DFT results

ScMo (Pm-3m, #221) by r²SCAN => volume per atom 18.8 Å³/atom
Ag2GeTe2Se (Cmc21, #36) by r²SCAN+rVV10 => volume per atom 28.8 Å³/atom
SrMn2P2 (I4/mmm) by r²SCAN => volume per atom 19.8 Å³/atom
MnVO4 (Imma, #74) by r²SCAN => volume per atom 10.3 Å³/atom
Tm6CoBi2 (P-62m) by GGA-PBEsol => volume per atom 25.3 Å³/atom
Li2Mg2Ge5O13 (P-1, #2) by r²SCAN => volume per atom 12.5 Å³/atom
La5In2Te2 (Cmce, #64) by r²SCAN+rVV10 => volume per atom 33.2 Å³/atom
HfCoSn (P-62m, #189) by r²SCAN => volume per atom 17.2 Å³/atom
Cu4Au3Al (Immm, #71) by r²SCAN => volume per atom 14.1 Å³/atom
Ho2Hg (Pnma) by rev-vdW-DF2 => volume per atom 26.4 Å³/atom
LiLa(CN2)2 (P21/m, #11) by r²SCAN => volume per atom 12.8 Å³/atom
Rb2CuTaS4 (Fddd, #70) by HSEsol => volume per atom 27.7 Å³/atom [measured: volume = 28.19 Å³/atom (diffraction)]